DFT results

crystal  symmetry  functional  remark  result  expt.
KSi2N3  Cmc2_1  hybrid DFT (HSE06)  -  calculated least direct gap 5.50 eV  -
KCuSc2Se4  Cmcm  hybrid DFT (HSE06)  -  calculated least direct gap 1.70 eV; calculated band gap with spin-orbit coupling 1.36 eV  -
LiCd2InTe4  I-42m  HSE06+D3  -  calculated least direct gap 2.14 eV; calculated band gap with spin-orbit coupling 1.83 eV; density 5.54 g/cm³; energy above competing phases -1 meV/atom  -
LaYO2(O2)  Cm  hybrid DFT (HSE06)  -  calculated least direct gap 5.62 eV  -
Ca7SnN6  Ibam  hybrid DFT (HSE06)  -  calculated least direct gap 2.21 eV; calculated band gap with spin-orbit coupling 2.12 eV; density 3.40 g/cm³; energy above competing phases 36 meV/atom  -
HoInGe2O7  C2  hybrid DFT (HSE06)  4f levels left out  calculated least direct gap 4.74 eV; calculated band gap with spin-orbit coupling 4.74 eV  -
Sr3HfO5  I4/mcm  r2SCANh  -  calculated least direct gap 3.96 eV; density 6.00 g/cm³  -
Ca4Al6O13  I-43m  hybrid DFT (HSE06)  -  calculated least direct gap 5.58 eV; density 2.59 g/cm³; energy above competing phases 19 meV/atom  density = 2.5 g/cm³ (sodalite type, single crystal, directly measured density)
ordered Mg0.5Cd0.5Se  I-42d  hybrid DFT (HSE06)  -  calculated least direct gap 2.57 eV  -
MnAs2O6  P-31m  hybrid DFT (HSE06)  -  calculated least direct gap 4.03 eV; density 5.31 g/cm³; energy above competing phases -45 meV/atom  -
reidite (ZrSiO4)  I41/a  hybrid DFT (HSE06)  -  calculated least direct gap 6.08 eV; calculated band gap with spin-orbit coupling 5.97 eV  ZrSiO4 (phase not stated): band gap = 6.5 eV (approximate)
CuAu-ordered GaAs0.5P0.5  -  hybrid DFT (HSE06)  -  calculated least direct gap 2.00 eV; calculated band gap with spin-orbit coupling 1.79 eV  GaAs0.5P0.5 (alloy, F-43m): band gap = 2.0 eV (300 K); GaAs0.5P0.5 (alloy, F-43m): smallest direct gap = 2.04 eV (polycrystal, 1e+17 carriers per cm³, 300 K, electroreflectance)
LiCl  P6_3mc  hybrid DFT (HSE06)  -  calculated least direct gap 7.35 eV  LiCl (rock salt, Fm-3m): band gap = 9.4 eV (mostly low-temperature values)
Ba5Si2N6  P212121  hybrid DFT (HSE06)  -  calculated least direct gap 2.51 eV; calculated band gap with spin-orbit coupling 2.47 eV  -
Cs2Hg2NiBr8  C2/m  hybrid DFT (HSE06)  -  calculated least direct gap 3.09 eV; calculated band gap with spin-orbit coupling 2.97 eV  -
Ca2MgBi2  Cmc2_1  HSEsol  -  calculated least direct gap 1.02 eV; density 5.67 g/cm³; energy above competing phases -23 meV/atom  -
Zn2GeS4  I-42m  DFT (r2SCAN)  -  calculated least direct gap 2.95 eV  -
Cu2CdSiSe3S  Cm  HSEsol  -  calculated least direct gap 1.71 eV; calculated band gap with spin-orbit coupling 1.66 eV; density 5.29 g/cm³; energy above competing phases 5 meV/atom  -
Cu2CdSiTeSe3  Cm  DFT (r2SCAN)  -  calculated least direct gap 0.69 eV  -
ordered Mg0.25Zn0.75O  Pmn2_1  hybrid DFT (HSE06)  -  calculated least direct gap 3.21 eV  Mg0.25Zn0.75O (alloy, wurtzite, P63mc): band gap = 3.8 eV (film, 300 K, optical absorption)
Ba4PdO6  R-3c  hybrid DFT (HSE06)  -  calculated least direct gap 2.90 eV; calculated band gap with spin-orbit coupling 2.89 eV  -
Ga3SiCN3  Pm  hybrid DFT (HSE06)  -  calculated least direct gap 3.89 eV; calculated band gap with spin-orbit coupling 3.89 eV  -
wolframite-type MgMoO4  P2/c  hybrid DFT (HSE06)  -  calculated least direct gap 4.10 eV; density 4.70 g/cm³; energy above competing phases 40 meV/atom  MgMoO4 (C2/m): optical gap = 4.97 eV (the energy at which the edge's Urbach tails converge, from 100 to 500 K, by optical absorption, on a single crystal)
wolframite-type ScTaO4  P2/c  hybrid DFT (HSE06)  -  calculated least direct gap 5.83 eV; density 6.91 g/cm³; energy above competing phases -68 meV/atom  -
ordered In0.5Ga1.5O3  Cm  hybrid DFT (HSE06)  -  calculated least direct gap 3.57 eV; calculated band gap with spin-orbit coupling 3.31 eV  In0.5Ga1.5O3 (alloy): band gap = 4.55 eV (PLD film); In0.5Ga1.5O3 (alloy, monoclinic beta-Ga2O3 type (dominant), C2/m): band gap = 4.55 eV (film)
AgPtPS2  P2_1/c  hybrid DFT (HSE06)  -  calculated least direct gap 2.13 eV; calculated band gap with spin-orbit coupling 1.82 eV; density 6.31 g/cm³; energy above competing phases 89 meV/atom  -
orthorhombic Y2TiO5  Pnma  hybrid DFT (HSE06)  -  calculated least direct gap 5.39 eV; calculated band gap with spin-orbit coupling 5.25 eV; density 4.76 g/cm³; energy above competing phases -29 meV/atom  -
Bi4O7  P-1  hybrid DFT (HSE06)  -  calculated least direct gap 2.29 eV; calculated band gap with spin-orbit coupling 2.13 eV  band gap = 1.89 eV (optical gap quoted from earlier work), band gap = 1.82 eV (powder, UV-vis diffuse reflectance)
perovskite BiInO3  Pna2_1  hybrid DFT (HSE06)  -  calculated least direct gap 4.37 eV; density 8.71 g/cm³; energy above competing phases 44 meV/atom  -
ZnAlSbTe  R3m  hybrid DFT (HSE06)  -  calculated least direct gap 1.91 eV; calculated band gap with spin-orbit coupling 1.69 eV  -
Ba3P6O6N8  P-3  hybrid DFT (HSE06)  -  calculated least direct gap 6.13 eV; calculated band gap with spin-orbit coupling 6.03 eV  -
dolomite-type SrSn(BO3)2  -  hybrid DFT (HSE06)  -  calculated least direct gap 6.29 eV  -